At the SevenNet-l3i5 (machine-learned potential) level, VZrCN (space group R3m) (+0.5% uniaxial strain along [0001]) shows an atomic volume of 10.7 A^3/atom.

According to LDA, Y2HfIr3 (space group P4/mmm) has a formation energy of -0.89 eV atom⁻¹.

At the TM level, CrHgO2 (space group R-3m) shows a net magnetization of 0.61 Bohr magnetons per atom.

According to HSE, LiCoC4O4 (space group P-43m) (P = 2 GPa) has a lattice parameter a of 5.476 angstrom, a ρ of 1.799 g/cm^3, an average nearest-neighbor distance ⟨dNN⟩ of 1.287 angstrom, a distance from cobalt to the closest atom in its first coordination shell of 1.716 angstrom, a longest Co–neighbour distance in the first coordination sphere of 1.716 angstrom and a (V − V0)/V0 of -5.284 %. As measured, LiCoC4O4 (P-43m) at ambient pressure has a = 5.542 Å (crystal structure determination).

At the r²SCAN level, MgAl2Se2S2 (space group C2) (remark: doubtful) shows a hole effective mass (harmonic mean over directions) of 1.390 m0.

According to GGA-PBEsol, Cu3AsTe4 (space group Pmn21) ((001) biaxial strain, ε = +1.5%) has an atomic volume of 26.3 A^3/atom.

At the r²SCAN level, ordered SrMg0.25Zn0.75 (space group I41/amd) shows a formation energy of -0.12 eV atom⁻¹.

According to GGA-PBEsol, Mg2FePtO6 (space group R-3) (remark: doubtful) has an atomic volume of 9.9 A^3/atom.

According to r²SCAN, CrIBr2 (space group C2) (AFM stacking of FM (001) layers) has a calculated band gap Eg of 1.71 eV.

At the PET-MAD-S 1.6 (machine-learned potential) level, Sn2Pb11Si (space group R3m) shows a minimum optical phonon frequency ω_min at the Γ point (imaginary modes negative) of 11.83 cm-1.

According to HSE, Sc2CoVO6 (space group R3) (remark: doubtful) has a calculated band gap Eg of 0.00 eV.

According to r²SCAN, BaSrAl4S4Se4 (space group C222) has a formation energy of -1.61 eV atom⁻¹.

According to rev-vdW-DF2, HfZrTaSe6 (space group P3m1) ((0001) biaxial strain, ε = -0.5%) has an atomic volume of 23.6 A^3/atom.

At the HSE level, Hf2WAl2Ga (space group C2/m) (+4.5% shear deformation between [001] and [010]) shows a calculated band gap Eg of 0.00 eV.

At the GGA-PBEsol level, CuAl2O4 (space group P-42m) shows an elastic constant C13 of 87.78 GPa, an elastic constant C33 of 143.5 GPa, an elastic constant C44 of 35.82 GPa, a largest atomic spin magnetic moment of 0.589 μB and a Poisson's ratio νH in the Hill approximation of 0.392.

At the GGA-PBEsol level, V4CoSe8 (space group C2/m) shows an atomic volume of 17.2 A^3/atom.